First-principles data

| Crystal | Symmetry | Functional | Atomic volume [Å^3/atom] | measured |
|---|---|---|---|---|
| CoPt intermetallic | No. 141 | DFT (r2SCAN) | 13.4 | CoPt (P4/mmm): volume 13.34 Å³/atom (diffraction) |